Calculated properties

We ran DFT (PBEsol) on tetragonal nickel boride Ni2B (space group I4/mcm) and found that its V/N is 8 Å3/atom. Measurements on it find a volume of 8.82 Å³/atom (diffraction).